Calculated properties

PBE+D3(BJ) run on corundum-type In2O3 [R-3c], (0001) surface, 4.9 Å film finished: CBM depth below vacuum = 4.53 eV; vs measured: In2O3 (Ia-3): electron affinity 4.5 eV
DFT (PBEsol) run on ordered Hf0.75Ti0.25O2 [I-42m], Va_Hf^0 defect (8-fold site), supercell of 24 atoms finished: average nearest-neighbor outward relaxation at the defect site = 0.206 Å, largest host-atom relaxation distance = 0.355 Å
r2SCAN+D3(BJ)-ATM run on tetragonal AgInSe2, (110) surface plane, 12.9 Å thick film finished: calculated smallest direct gap = 1.189 eV; vs measured: bulk AgInSe2 (chalcopyrite, I-42d): band gap 1.25 eV
PET-MAD-S 1.6 (machine-learned potential) run on Pt2GeSi [Pm], Al substituting for Ge (site 4 of 4), 1 in 8 finished: substitutional energy = -1.34 eV
PBE+D3(BJ) run on ordered Sr3Al0.5Ga0.5N3 [P-6], H_i^0 defect, supercell size: 28 atoms, reference: pure elements (remark: doubtful: it includes the strain energy of another functional's geometry) finished: ΔEf = -0.07 eV
DFT (PBEsol) run on Cs4Au6S5 [P31m], Va_Au^0 defect, supercell of 30 atoms finished: average nearest-neighbor outward relaxation at the defect site = -0.070 Å, largest host-atom relaxation distance = 0.344 Å
DFT (PBEsol) run on TiCrC2 [R-3m], (11-20) surface, 7.3 Å film (remark: doubtful) finished: mean nearest-neighbor separation = 1.965 Å, slab thickness d between the centres of the outermost atoms = 6.009 Å, separation of the closest pair of atoms = 1.851 Å
DFT (r2SCAN) run on InAg2Sb [Pmm2] finished: atomic volume = 22.1 Å^3/atom
r2SCAN+rVV10 run on Ti3In, (0001) film, about 7 Å thick, with Hf for the outermost In finished: DOS within ~0.2 eV of EF = 1.207 states/eV per atom, spin polarization near EF = 23.68 %, largest atomic spin magnetic moment = 0.785 Bohr magnetons
DFT-LDA run on Nb5Te4 [I4/m] finished: DOS within ~0.4 eV of EF = 0.623 states/eV per atom
rigid-ion Morse (force field) run on ScAlO3 [R3c] (remark: without LO-TO splitting) finished: highest optical phonon frequency at Γ = 827 cm⁻¹
DFT (PBE) run on Ag finished: DOS within ~0.2 eV of EF = 0.275 states/eV per atom, average band velocity magnitude at EF = 13.91 10⁵ m/s
hybrid DFT (HSE06) run on Ga3PAs2 [Imm2] finished: calculated smallest direct gap = 1.526 eV
DFT (PBEsol) run on CuPt-ordered Al0.5Ga0.5As [R3m], (11-20) surface plane, 4.0 Å thick film finished: mean nearest-neighbor separation = 2.404 Å, slab thickness d between the centres of the outermost atoms = 2.510 Å, separation of the closest pair of atoms = 2.403 Å
DFT (PBEsol) run on TaMoC2 [P-6m2], (11-20) surface plane, 8.9 Å thick film finished: work function Φ = 4.12 eV
DFT (PBEsol) run on CaFe2Si4O12 [C2], F_O defect (site 5 of 6), substituted fraction x = 1/24 (remark: not the ground state) finished: calculated width of the largest electronic gap close to EF = 0.787 eV, calculated ε(lowest unoccupied) − ε(highest occupied) = 0.000 eV
DFT (PBE) run on La2O3 [P6/mmm], Va_O^0 defect, supercell of 30 atoms (remark: doubtful: the moment doesn't fit the electron count, so bands are partly filled on this k-mesh) finished: net magnetic moment of the simulation cell (spin only) = 0.975 Bohr magnetons, largest atomic spin magnetic moment = 0.063 Bohr magnetons
DFT (PBEsol) run on TiMoC2 [R-3m], B_C defect, substituted fraction x = 1/14 finished: substitutional energy = 0.12 eV
vdW-DF2 run on PdCu3 [R-3m], biaxially strained by -1% in the (111) plane finished: DOS within ~0.4 eV of EF = 0.305 states/eV per atom
PBE0@PBE run on α-cristobalite SiO2 [P41212], (001) surface plane, 8.9 Å thick film finished: calculated smallest direct gap = 6.450 eV; vs measured: bulk SiO2 (P42/mnm): optical gap 8.75 eV (single crystal, 290 K, optical absorption threshold)
optB88-vdW run on NbS [P-6m2] finished: enthalpy of formation = -1.08 eV atom⁻¹
DFT (PBEsol) run on hexagonal GeO2, (0001) surface plane, 7.6 Å thick film finished: calculated smallest direct gap = 2.849 eV; vs measured: bulk GeO2 (hexagonal, quartz type, P3121): band gap 6.6 eV
PBE+D3(BJ) run on PtS2 [P-3m1], 2D slab, N = 4 layers finished: mean nearest-neighbor separation = 2.390 Å, out-of-plane distance between the outermost atoms = 16.62 Å, avg. interlayer spacing = 4.724 Å
DFT (r2SCAN) run on Ga2AlAsSb2 [F222] finished: DOS within ~0.4 eV of EF = 0.343 states/eV per atom